Computed values

We ran SCAN+rVV10 on NiSbAs(110) in Pmn21 (8.9 Å thin film) (remark: doubtful: it includes the strain energy of another functional's geometry) and found that its surface formation energy is 0.83 J m⁻².
We ran r²SCAN+rVV10 on a nanosheet of InSb5Se4Te5 in Cm (2L) (remark: doubtful) and found that its conduction band minimum below the vacuum level is 4.39 eV.
When a (010) film of Ti4In (about 8 Å thick ({001} on the underlying tetragonal axes), with Al for the outermost In) is calculated with DFT (PBEsol), the mean NN distance is 2.747 Å, the out-of-plane distance between the outermost atoms is 5.593 Å and the distance from a substituted site to the nearest host atom in the film is 2.752 Å.
We ran r2SCAN meta-GGA on TaCuGe(001) in Pnma (14.7 Å thin film) and found that its mean NN distance is 2.487 Å, its slab thickness between the outermost nuclei is 13.53 Å and its minimum atomic pair distance r_min is 2.373 Å.
When VNi(110) in P4/mmm (10.6 Å thin film) is calculated with DFT (PBEsol), the surface formation energy is 2.99 J m⁻².
We ran HISS on La3Cu(100) in Pnma (7.0 Å thin film) and found that its vacuum work function is 2.82 eV.
When Li2ScSbS4 in P2/m is calculated with TM, the heat of formation is -1.32 eV/atom.
When P replacing S (P_S) (2-fold site) in PtGeS2Se in C2/m (12.5% P doping) is calculated with r²SCAN+rVV10, the unit-cell edge length a is 14.36 Å, the unit-cell edge length b is 3.542 Å, the unit-cell parameter c is 9.391 Å, the mean distance between the dopant and its 2 nearest neighbours is 2.314 Å and the relative change in volume per atom is -0.240 %.
When Sc2BiO2(101) in I4/mmm (10.5 Å thin film) is calculated with DFT (PBEsol) (remark: doubtful), the density of electronic states g(E) within roughly 0.2 eV on either side of the Fermi level is 0.087 states/eV per atom.
We ran r2SCAN meta-GGA on a neutral Au vacancy defect (Vac_Au) in TiAu4Zn3 in P4/mmm (32 atoms per supercell) and found that its average outward displacement of the defect's nearest neighbors is -0.088 Å and its greatest distance moved by any host atom is 0.215 Å.
We ran rVV10 on 2H-MoS2 in P63/mmc and found that its unit-cell edge length a is 3.215 Å and its unit-cell parameter c is 12.42 Å. In the lab, it shows a = 3.16, c = 12.295 Å (hexagonal MoS2 type).
When neutral interstitial He (He_i) in Si in P21/m (36-atom supercell, elemental reference states) is calculated with DFT-LDA (remark: doubtful: it includes the strain energy of another functional's geometry), the formation energy E_f is 0.11 eV.
When a neutral Ag vacancy defect (Vac_Ag) (next to 10 Ag and 2 Cr) in CrAg8 in I4/mmm (27 atoms per supercell) is calculated with r2SCAN meta-GGA, the density of electronic states g(E) within roughly 0.4 eV on either side of the Fermi level is 0.285 states/eV per atom, the total magnetization of the cell is 13.8 μ_B and the largest on-site spin moment is 4.156 μ_B.
We ran WC on SrAlNbO5 in C2/c and found that its calculated maximum gap around the Fermi energy is 3.260 eV and its calculated E_LUMO − E_HOMO is 3.260 eV.
When CdHg6SeTe6 in Imm2 is calculated with PET-OMat-S+D3(BJ) (machine-learned potential), the Voigt–Reuss–Hill shear modulus is 13.21 GPa, the Young's modulus (Voigt–Reuss–Hill average) is 35.73 GPa, the Poisson's ratio (Voigt–Reuss–Hill average) is 0.352, the longitudinal sound velocity vl (polycrystalline) is 2.779 km/s, the isotropic aggregate VS is 1.329 km/s and the Debye temperature from elastic constants is 137.0 K.
We ran rev-vdW-DF2 on Ta replacing Hf (Ta_Hf) in HfCrSi in Pnma (on 1 of 8 sublattice sites) (remark: doubtful: it includes the strain energy of another functional's geometry) and found that its substitution energy E_sub is 0.51 eV.
We ran r²SCAN+D3(BJ) on Pt3TiTeSe7 in Cm and found that its heat of formation is -0.59 eV/atom.
We ran evGW0@PBEsol on a neutral native Se interstitial (Se_i) in AgInSe2O8 in C2/m (36 atoms per supercell) and found that its calculated maximum gap around the Fermi energy is 3.523 eV and its calculated E_LUMO − E_HOMO is 3.523 eV.
We ran HSE12s on Tc replacing Re (Tc_Re) in ReAgF6 in R-3 (on 1 of 4 sublattice sites) and found that its total magnetization of the cell is 8 μ_B and its largest on-site spin moment is 1.950 μ_B.
When MgSO4 in I41/amd is calculated with MACE-MPA-0+D3(BJ) (machine-learned potential), the volume is 10.1 Å3/atom. In experiments on MgSO4 (Pnma), the volume is 11.30 Å³/atom (4 K, diffraction).
We ran DFT (PBEsol) on Y2Co3Rh in R-3m (remark: not the ground state) and found that its heat of formation is -0.34 eV/atom.
We ran r²SCAN+rVV10 on HfNi2Te3(001) in C2/m (14.2 Å thin film) and found that its vacuum work function is 4.73 eV.
When a neutral Se vacancy defect (Vac_Se) in Na3NbSe4 in I-43m (32-atom supercell, elemental reference states) is calculated with SevenNet-l3i5+D3(BJ) (machine-learned potential), the formation energy E_f is 2.64 eV.
When Ca4Ta4SO13 in P1 (dopants on nearby sites) is calculated with DFT-LDA (remark: doubtful: it includes the strain energy of another functional's geometry), the binding energy Eb of the defect pair (negative for attraction) is -0.533 eV.